Simulation summary

We ran r²SCAN+rVV10 on NaLaAu2Sb2 (space group P-3m1) and found that its formation energy per atom is -0.78 eV/atom. We ran PBE on V₂Be (space group I4/mmm) and found that its formation energy per atom is 0.03 eV/atom. We ran r²SCAN+rVV10 on YSeS (space group P2₁/c) and found that its formation energy per atom is -1.94 eV/atom. When LaRuIr₂Si₂ (space group Cmmm) is calculated with r²SCAN, the formation energy per atom is -0.92 eV/atom. When Bi₆UO₁₂ (space group R-3) is calculated with r²SCAN, the formation energy per atom is -1.74 eV/atom. When YBi2O4I (space group P4/mmm) is calculated with r²SCAN+D4, the formation energy per atom is -2.14 eV/atom. When TiNi₂ZnAl₄ (space group I4/mmm) is calculated with r²SCAN, the formation energy per atom is -0.53 eV/atom. We ran r²SCAN on Be₅B (space group P6₃/mmc) and found that its formation energy per atom is 0.15 eV/atom. When lithium thulium oxide (LiTmO₂) (space group Pnma) is calculated with r²SCAN, the formation energy per atom is -3.27 eV/atom. When BaPbF4 (space group R-3m) is calculated with HSE06, the formation energy per atom is -3.21 eV/atom. We ran r²SCAN+rVV10 on CsHg₂ScCl₆ (space group Cm) and found that its formation energy per atom is -1.79 eV/atom. When AlC₂N₃Te (space group Pmmn) is calculated with r²SCAN+D4, the formation energy per atom is -0.04 eV/atom. When Hg₆TaTe₄F₉ (space group P3m1) is calculated with r²SCAN, the formation energy per atom is -1.65 eV/atom. When Bi₂HgSe₂Cl₄ (space group P2₁/c) is calculated with r²SCAN, the formation energy per atom is -0.85 eV/atom. When Cd₅Te₄I₂ (space group P-4m2) is calculated with optB86b-vdW, the formation energy per atom is -0.42 eV/atom. We ran r²SCAN+rVV10 on zircon-type hafnium silicate and found that its formation energy per atom is -3.51 eV/atom. Measurements on it find a formation enthalpy of -2050 kJ/mol (powder, 298 K, drop solution calorimetry). We ran r²SCAN on InPbBi (space group P-6m2) and found that its formation energy per atom is 0.06 eV/atom. We ran r²SCAN on SrMgTl₂ (space group Fm-3m) and found that its formation energy per atom is -0.32 eV/atom. We ran r²SCAN on LiTiIrPt (space group F-43m) and found that its formation energy per atom is -0.84 eV/atom. We ran r²SCAN+rVV10 on CsCl-type thorium monotelluride and found that its formation energy per atom is -1.28 eV/atom. When Rb₂Sn₂O₃ (space group R-3m) is calculated with r²SCAN+rVV10, the formation energy per atom is -1.62 eV/atom. We ran r²SCAN on Pr₃Sc₂Ga₃O₁₂ garnet and found that its formation energy per atom is -3.18 eV/atom. When RbPS2F2 (space group C2/c) is calculated with r²SCAN+rVV10, the formation energy per atom is -1.76 eV/atom. When CuAlSn₂P₄ (space group I-4) is calculated with r²SCAN, the formation energy per atom is -0.28 eV/atom. When W2Ru2Al11 (space group P-1) is calculated with PBE, the formation energy per atom is -0.34 eV/atom. When YBi₃Te₄ (space group Pm-3m) is calculated with PBE, the formation energy per atom is -0.33 eV/atom. When NaCa₂N (space group P-3m1) is calculated with r²SCAN, the formation energy per atom is -0.67 eV/atom. We ran PBEsol on PaS (space group Fm-3m) and found that its formation energy per atom is -1.70 eV/atom. When Li₃Al₂Ta₃O₁₂ (space group R3) is calculated with r²SCAN, the formation energy per atom is -3.00 eV/atom. When Zr₂CSe MAX phase is calculated with r²SCAN, the formation energy per atom is -1.39 eV/atom. When lithium yttrium molybdate (LiYMo₂O₈) (space group P-1) is calculated with r²SCAN, the formation energy per atom is -2.60 eV/atom. When Na13C4F12 (space group P4/mmm) is calculated with r²SCAN, the formation energy per atom is -2.31 eV/atom.